DFT results

formula & space group & system & observed & theory & remark & result \\
\hline
Li4NH & I41/a & - & highest zone-centre phonon = 775 cm⁻¹ (powder, Raman spectroscopy) & PBE & without LO-TO splitting & top optical phonon 891 cm⁻¹ \\
tetragonal zirconia (ZrO$_2$) & P4$_2$/nmc & under biaxial strain of -4.5% in the (100) plane & - & PET-MAD-S 1.6 (machine-learned potential) & - & energy relative to the unstrained cell 48.61 meV/atom; mean in-plane stress, positive in tension -16.65 GPa \\
HfMoN2 & P4/mmm & - & - & r2SCAN & - & energy of formation -1.1 eV per atom \\
Co2Pt5RuSi8 & Cm & - & - & PBEsol & - & mean distance from the Ru site to its 10 nearest neighbours 2.587 Å \\
NaAlSi$_2$O$_6$ jadeite & - & (001) in-plane biaxial strain of +1.5%, no out-of-plane cell relaxation & - & HSE06@PBE & - & theoretical smallest direct gap 7.164 eV \\
trigonal W$_4$Se$_5$Te$_3$ & P3m1 & ε = -1.5% along [1$\bar{1}$00], all other strain components zero & - & RPBE & - & theoretical band gap 0.6 eV \\
tetragonal Al$_2$PSb & P$\bar{4}$m2 & - & - & MACE-MPA-0 (machine-learned potential) & without LO-TO splitting & top optical phonon 360 cm⁻¹ \\
orthorhombic HfZr$_2$NbO$_8$ & Pmm2 & +3% uniaxial strain parallel to [100] & - & WC & doubtful & density of states within about 0.4 eV of the Fermi level 0.257 states/eV per atom \\
cubic Dy$_2$IrNi & Fm$\bar{3}$m & - & - & PBEsol & - & volume 19 Å³ per atom \\
orthorhombic MnCoB$_2$ & Pmn2$_1$ & - & Co0.5Mn0.5B (alloy, Pnma): saturation moment per atom = 0.4245 μB (VSM) & revPBE & - & net moment 0.5 μB per atom \\
tetragonal Cd$_4$SeTe$_3$ & I$\bar{4}$2m & in the Hg$_4$SeTe$_3$ lattice & - & PBEsol & - & theoretical band gap 0.5 eV \\
cubic tantalum (Ta) & Im$\bar{3}$m & - & density = 16.6 g/cm³ (cubic), a = 3.3 Å (bcc, bulk) & PBE & - & density 16.48 g/cm³; mean distance to the nearest neighbour 2.872 Å; lattice constant a 3.316 Å; mean distance from the Ta site to its 8 nearest neighbours 2.872 Å \\
hexagonal Ga$_3$PAs$_2$ & P6$_3$mc & - & - & GW (G₀W₀@PBE) & - & theoretical band gap 1.5 eV \\
NbNi & P-6m2 & - & NbNi (phase not stated): formation enthalpy = -45.2 kJ/mol & PBEsol & - & energy of formation 0.1 eV per atom \\
cubic indium fluoride (InF$_3$) & Pm$\bar{3}$m & under biaxial strain of -2% in the (110) plane & - & LDA & - & mean electron mass 0.41 electron masses \\
3C-aluminum nitride & - & under biaxial strain of +1.6% in the (110) plane & - & PBE+D3 & - & energy relative to the unstrained cell 7.486 meV/atom; mean in-plane stress, positive in tension 7.025 GPa \\
rhombohedral YSc$_2$Al$_2$N$_5$ & R3m & - & - & r2SCAN & - & energy of formation -1.7 eV per atom \\
GeBiInTe$_4$ & - & isolated sheet & - & LDA & - & mean electron mass 0.24 electron masses \\
Cs2VPbCl6 & Fm-3m & - & - & LAK & - & theoretical band gap 2.1 eV \\
cubic Na$_2$KIrF$_6$ & Fm$\bar{3}$m & - & - & PBE+U & - & theoretical band gap 1.3 eV \\
molybdenum ditelluride (MoTe$_2$) & - & isolated sheet, biaxially strained in plane by -1.2% & - & HSE06 & - & theoretical band gap 1.7 eV \\
CuAu-ordered GaAlN2 & P-4m2 & - & - & GW (G₀W₀@PBE) & - & theoretical band gap 4.1 eV \\
trigonal CdZnSSe & P3m1 & (0001) in-plane biaxial strain of +2%, no out-of-plane cell relaxation & - & PBE & - & mean distance to the nearest neighbour 2.515 Å; shortest distance from Zn to its first shell of neighbours 2.494 Å; longest distance from Zn to its first shell of neighbours 2.498 Å \\
matlockite-type neodymium oxychloride & - & in the NdOBr lattice & - & PBEsol & - & density of states within about 0.2 eV of the Fermi level 1.904 states/eV per atom; spin polarisation near the Fermi level 100 %; largest spin moment on one atom 2.864 μB \\
tetragonal Mn$_2$PdZn & P4/mmm & - & - & AM05 & not the ground state & density of states within about 0.2 eV of the Fermi level 0.655 states/eV per atom; mean Fermi velocity 4.144 10⁵ m/s; spin polarisation near the Fermi level -42.92 %; largest spin moment on one atom 3.599 μB \\
hexagonal Mo$_3$Ni$_3$Ge$_2$Si & P$\bar{6}$ & - & - & PET-OMat-S (machine-learned potential) & - & energy of formation -0.3 eV per atom \\
monoclinic Ge$_5$SiN$_8$ & Pm & pressurized to 20 GPa & - & HSE06@PBE & - & theoretical smallest direct gap 4.344 eV \\
trigonal yttrium scandate (YScO$_3$) & P3m1 & - & - & SevenNet-0 (machine-learned potential) & - & volume 13 Å³ per atom \\
rhombohedral Lu$_4$Ti$_3$O$_{12}$ & R$\bar{3}$ & pressurized to 16 GPa & - & HSEsol & - & theoretical band gap 4.2 eV \\
trigonal Ga$_5$AlN$_6$ & P3m1 & under biaxial strain of -3.6% in the (10$\bar{1}$0) plane & - & PBE & - & volume 11 Å³ per atom \\
monoclinic CaMgZn$_4$As$_4$ & P2/m & - & - & PBE & doubtful: the gap is so narrow that the bands may be crossed or inverted & theoretical smallest direct gap 0.213 eV \\
rhombohedral Hf$_2$ZrTiO$_8$ & R3m & - & - & r2SCAN+D3(BJ) & - & mean electron mass 2.72 electron masses \\